{"compound": "Zr₄CN", "space_group": "I4₁md", "method": "PBEsol", "volume [Å³/atom]": 16.2}
{"compound": "Cs2PbCl6", "space_group": "P-3m1", "method": "HSE06", "volume [Å³/atom]": 34.0, "experimental value": "Cs2PbCl6 (Fm-3m): volume = 31.39 Å³/atom (diffraction)"}
{"compound": "Nb₄VW₃", "space_group": "Cmmm", "method": "r2SCAN+SOC", "volume [Å³/atom]": 16.5}
{"compound": "Co2P2O7", "space_group": "C2/m", "method": "PBEsol", "volume [Å³/atom]": 10.6, "experimental value": "volume = 11.36 Å³/atom (298 K, diffraction)"}
{"compound": "stannite-type Cu₂HgGeS₄", "method": "r²SCAN", "volume [Å³/atom]": 19.9, "experimental value": "volume = 19.84 Å³/atom (diffraction)"}
{"compound": "Sr₂ScBiO₆", "space_group": "R-3", "method": "r²SCAN", "volume [Å³/atom]": 13.9}
{"compound": "ZrAuIn", "space_group": "P6₃/mmc", "method": "SevenNet-0 (machine-learned potential)", "volume [Å³/atom]": 21.0}
{"compound": "TaNb₃Cr₈", "space_group": "P-4m2", "method": "PBEsol", "volume [Å³/atom]": 13.5}
{"compound": "Na₂In₂AsP", "space_group": "P-1", "method": "PBEsol", "volume [Å³/atom]": 25.7}
{"compound": "Ba2In2Bi2P", "space_group": "C2/m", "method": "PBEsol", "volume [Å³/atom]": 32.0}
{"compound": "Y₄Zn₃Ga", "space_group": "R-3m", "method": "r²SCAN", "volume [Å³/atom]": 22.7}
{"compound": "Mg₂ZnS₂Se", "space_group": "Cmc2₁", "method": "PBEsol", "volume [Å³/atom]": 22.5}